DFT results

As measured, undoped InGaZnO4 (phase not stated) has a band gap of 3.4 eV. When the V_O^0 defect (next to 3 Ga) in InGaZnO4 in R3m (28-atom cell) is calculated with PBE+D3, the calculated largest gap near E_F is 1.408 eV and the calculated highest occupied to lowest unoccupied eigenvalue gap is 1.408 eV. When Au2O3 in Fdd2 is calculated with r²SCAN+D3(BJ), the calculated largest gap near E_F is 1.128 eV and the calculated highest occupied to lowest unoccupied eigenvalue gap is 1.128 eV. When the Si_i^0 defect in Zn2GeSiN4 in Pc (32-atom cell) is calculated with GLLB-SC (remark: doubtful), the calculated largest gap near E_F is 1.557 eV. We ran HSE on Ga substituting for Al (site 2 of 4) in Al8As7Sb in C2 (1 in 16) (remark: doubtful: the k-points may have missed a band edge, or a crossing of bands) and found that its calculated largest gap near E_F is 1.939 eV and its calculated highest occupied to lowest unoccupied eigenvalue gap is 1.939 eV. When the Al_S^0 defect in Al4Se3S in Cm (32-atom cell) is calculated with PBE0@PBE (remark: doubtful), the calculated largest gap near E_F is 1.109 eV. We ran HSE06@PBE on Ge3Si in Cm and found that its calculated largest gap near E_F is 0.874 eV and its calculated highest occupied to lowest unoccupied eigenvalue gap is 0.874 eV. When the Ga_In defect in ScInN2 in R-3m (1 in 8) is calculated with HSE, the calculated largest gap near E_F is 1.972 eV and the calculated highest occupied to lowest unoccupied eigenvalue gap is 1.972 eV. In the lab, undoped MgSiO3 (enstatite, Pbca) shows a band gap of 8.8 eV (300 K, normal-incidence specular reflectance). When the V_Mg^0 defect in MgSiO3 in R32 (40-atom cell) is calculated with HSE06@PBE, the calculated largest gap near E_F is 5.189 eV, the calculated highest occupied to lowest unoccupied eigenvalue gap is 0.234 eV, the net spin magnetic moment per cell is 2 μ_B and the largest local magnetic moment (spin contribution) is 0.221 μ_B. Experiment gives HfO2 (P21/c) a band gap of 5.7 eV (monoclinic). We ran HSE06@PBE on monoclinic HfO2 in P21/c and found that its calculated largest gap near E_F is 5.828 eV and its calculated highest occupied to lowest unoccupied eigenvalue gap is 5.828 eV. When the Pb_Al defect (next to 1 As and 3 P) in Al2PAs in R3m (under -1.2% of biaxial strain in the (0001) plane ({111} on the underlying cubic axes), 1 in 14) is calculated with HSEsol, the calculated largest gap near E_F is 1.337 eV and the calculated highest occupied to lowest unoccupied eigenvalue gap is 0.000 eV. When Zr substituting for Y in YSc2InN4 in I-4m2 (1 in 4) is calculated with GGA-PBE (remark: doubtful), the calculated largest gap near E_F is 0.597 eV. Experiment gives undoped ZnTe (F-43m) a band gap of 2.26 eV (bulk). When the Te_Zn^0 defect in ZnTe in I-4m2 (under -1% of biaxial strain in the (001) plane, 32-atom cell) is calculated with GGA-PBE, the calculated largest gap near E_F is 0.789 eV and the calculated highest occupied to lowest unoccupied eigenvalue gap is 0.789 eV. When undoped Te (P3121) is measured, the band gap is 0.32 eV (298 K). When the O_i^0 defect in trigonal Te (27-atom cell) is calculated with HSE, the calculated largest gap near E_F is 0.324 eV and the calculated highest occupied to lowest unoccupied eigenvalue gap is 0.324 eV. Experiment gives undoped SiC (α, P63mc) a band gap of 2.99 eV (300 K). When the V_Si^0 defect (site 1 of 3) in SiC in P3m1 (24-atom cell) is calculated with PW91 (remark: doubtful), the calculated largest gap near E_F is 0.336 eV. In experiments on undoped AlN (phase not stated), the band gap is 6.2 eV (extrapolated to 0 K, Varshni fit). When the Ga_Al defect in rock-salt AlN (1 in 16) is calculated with GGA-PBE, the calculated largest gap near E_F is 3.663 eV and the calculated highest occupied to lowest unoccupied eigenvalue gap is 3.663 eV. We ran DFT-LDA on MgSn3O4 in I4mm and found that its calculated largest gap near E_F is 1.362 eV and its calculated highest occupied to lowest unoccupied eigenvalue gap is 1.362 eV. When the As_P defect in Ga2SbP in P-4m2 (1 in 8) is calculated with HSE06@PBE, the calculated largest gap near E_F is 0.750 eV and the calculated highest occupied to lowest unoccupied eigenvalue gap is 0.750 eV. Experimentally, undoped GaAs (F-43m) has a band gap of 1.43 eV (bulk). When the Si_As defect in zinc-blende GaAs (25% Si) is calculated with WC, the calculated largest gap near E_F is 0.627 eV and the calculated highest occupied to lowest unoccupied eigenvalue gap is 0.000 eV. We ran PBE0 on a neutral Te vacancy (site 2 of 4) in WMo3Te8 in Imm2 (24-atom cell) and found that its calculated largest gap near E_F is 1.146 eV and its calculated highest occupied to lowest unoccupied eigenvalue gap is 1.146 eV. When Ba2HfZrO6 in P4/mmm is calculated with DFT-LDA, the calculated largest gap near E_F is 3.244 eV and the calculated highest occupied to lowest unoccupied eigenvalue gap is 3.244 eV. When the P_S defect in Zr3S2Se4 in P-3m1 (1 in 8) is calculated with r²SCAN+D3(BJ), the calculated largest gap near E_F is 0.406 eV and the calculated highest occupied to lowest unoccupied eigenvalue gap is 0.000 eV. Experimentally, undoped CdSnO3 (Pnma) has an optical gap of 3.0 eV (at an unstated temperature). We ran PBE0 on the V_Sn^0 defect in CdSnO3 in R32 (30-atom cell) (remark: doubtful) and found that its calculated largest gap near E_F is 1.489 eV and its calculated highest occupied to lowest unoccupied eigenvalue gap is 1.489 eV. When the Ga_In^0 defect (next to 2 As and 2 P) in In2Ga4P5As in Pm (24-atom cell) is calculated with RPBE, the calculated largest gap near E_F is 1.141 eV and the calculated highest occupied to lowest unoccupied eigenvalue gap is 1.141 eV. When Ba substituting for Pb in tetragonal PbTiO3 in P4mm (1 in 6) is calculated with r²SCAN, the calculated largest gap near E_F is 2.149 eV and the calculated highest occupied to lowest unoccupied eigenvalue gap is 2.149 eV.